{"formula": "Mo1 N2 Ti1", "sg": "P-3m1, No. 164", "xc": "DFT (LDA)", "volume [Å³ per atom]": 9.5}
{"formula": "C3 N1 Zr4", "sg": "R-3m, No. 166", "case": "-2.25% equibiaxial strain in (0001)", "xc": "vdW-DF2", "volume [Å³ per atom]": 13.2}
{"formula": "Ge1 Pt4 Si1", "sg": "Pmc2_1, No. 26", "xc": "DFT-PBEsol", "volume [Å³ per atom]": 14.9}
{"formula": "Cd5 Pb1 Se6", "sg": "P-3m1, No. 164", "xc": "PET-OMAD-S (machine-learned potential)", "volume [Å³ per atom]": 23.3}
{"formula": "tetragonal WO3", "sg": "P4/ncc", "case": "+3% biaxial strain in the (100) plane", "xc": "PET-OMAD-S (machine-learned potential)", "volume [Å³ per atom]": 14.4, "observed": "unstrained WO3 (P4/ncc): volume 13.74 Å³/atom (diffraction)"}
{"formula": "TiTaAlC", "sg": "P-3m1", "case": "-3% biaxial strain in the (0001) plane", "xc": "PET-OMat-S (machine-learned potential)", "volume [Å³ per atom]": 13.7}
{"formula": "Se4 Ta1 V1", "sg": "Cmmm, No. 65", "case": "under uniaxial strain of +1.5% in the [001] direction", "xc": "DFT-PBE", "volume [Å³ per atom]": 23.0}
{"formula": "Cd1 Li2 Pb1", "sg": "Fm-3m, No. 225", "xc": "PET-OMat-S (machine-learned potential)", "volume [Å³ per atom]": 20.2, "observed": "volume 18.71 Å³/atom (diffraction)"}
{"formula": "Bi1 K2 Nb1 O6", "sg": "Fm-3m, No. 225", "xc": "DFT-PBEsol", "volume [Å³ per atom]": 13.5}
{"formula": "O8 Ti3 Zr1", "sg": "P-4m2, No. 115", "case": "under uniaxial strain of +0.75% in the [110] direction", "xc": "rigid-ion Morse (force field)", "volume [Å³ per atom]": 12.2}
{"formula": "Cs4 Pd1 Pt1", "sg": "R-3m, No. 166", "xc": "DFT-PBEsol", "volume [Å³ per atom]": 43.5}
{"formula": "Mo1 S4 W1", "sg": "C2/m, No. 12", "xc": "GFN1-xTB (tight binding)", "volume [Å³ per atom]": 17.3}
{"formula": "Co2 P1 Sb1", "sg": "P-6m2, No. 187", "xc": "DFT-PBEsol", "volume [Å³ per atom]": 13.9}
{"formula": "metatelluric acid", "sg": "P2_12_12_1, No. 19", "case": "-2.25% equibiaxial strain in (001)", "xc": "r²SCAN+D3(BJ)", "volume [Å³ per atom]": 10.7}
{"formula": "L12 Pd3Sn", "xc": "DFT-PBEsol", "volume [Å³ per atom]": 16.2, "observed": "volume 15.71 Å³/atom (diffraction)"}
{"formula": "Fe3 Ni1 P4", "sg": "Pm, No. 6", "xc": "SevenNet-l3i5 (machine-learned potential)", "volume [Å³ per atom]": 11.5}
{"formula": "hexagonal close-packed nickel", "xc": "PET-OMat-S (machine-learned potential)", "volume [Å³ per atom]": 10.8, "observed": "Ni (Fm-3m): volume 10.94 Å³/atom (293 K, diffraction)"}
{"formula": "Cd1 Hg1 S2", "sg": "P3m1, No. 156", "case": "under uniaxial strain of +2% in the [11-20] direction", "xc": "DFT (LDA)", "volume [Å³ per atom]": 24.5}
{"formula": "B5 N6 Sb1", "sg": "R32, No. 155", "xc": "PBE+D3(BJ)", "volume [Å³ per atom]": 10.4}
{"formula": "O3 Pr1 Sm1", "sg": "P2/m, No. 10", "xc": "DFT-PBEsol", "volume [Å³ per atom]": 14.2}
{"formula": "Co1 F6 K2 Ni1", "sg": "P4/mmm, No. 123", "case": "-0.5% equibiaxial strain in (001)", "xc": "MACE-MPA-0 (machine-learned potential)", "volume [Å³ per atom]": 13.8}
{"formula": "Br3 Cu1 Rb4 Sb1", "sg": "P-6m2, No. 187", "xc": "RPBE", "volume [Å³ per atom]": 50.1}
{"formula": "Ir2 Ni1 Pt1 Si4", "sg": "Pm, No. 6", "xc": "SevenNet-0 (machine-learned potential)", "volume [Å³ per atom]": 14.0}
{"formula": "TaWC2", "sg": "P4/mmm", "case": "+2.4% biaxial strain in the (001) plane", "xc": "DFT-r2SCAN", "volume [Å³ per atom]": 11.2}
{"formula": "Mg1 Te2 Zn1", "sg": "P3m1, No. 156", "case": "-0.8% equibiaxial strain in (0001)", "xc": "CHGNet 0.3.0 (machine-learned potential)", "volume [Å³ per atom]": 31.6}
{"formula": "epsilon-ZrH2", "sg": "I4/mmm", "xc": "DFT-r2SCAN", "volume [Å³ per atom]": 9.1, "observed": "volume 9.25 Å³/atom (diffraction)"}
{"formula": "Br1 Cl1 Cu2", "sg": "P3m1, No. 156", "xc": "GFN1-xTB (tight binding)", "volume [Å³ per atom]": 22.6}
{"formula": "F6 K1 Mn1 V1", "sg": "Imma, No. 74", "xc": "PBE+U", "volume [Å³ per atom]": 17.0}
{"formula": "F12 Hf1 Sn1 Tl4", "sg": "P-3m1, No. 164", "xc": "DFT (LDA)", "volume [Å³ per atom]": 15.6}
{"formula": "thortveitite (Sc2Si2O7)", "sg": "C2/m", "case": "-2% biaxial strain in the (001) plane", "xc": "SevenNet-l3i5 (machine-learned potential)", "volume [Å³ per atom]": 11.6, "observed": "unstrained Sc2Si2O7 (C2/m): volume 11.47 Å³/atom (diffraction)"}
{"formula": "Li2GeTeO6", "sg": "R3", "case": "-1% biaxial strain in the (0001) plane", "xc": "LAK", "volume [Å³ per atom]": 9.4}
{"formula": "Mo3 W1", "sg": "P2/m, No. 10", "case": "under uniaxial strain of +1.5% in the [100] direction", "xc": "PET-OMat-S (machine-learned potential)", "volume [Å³ per atom]": 16.0}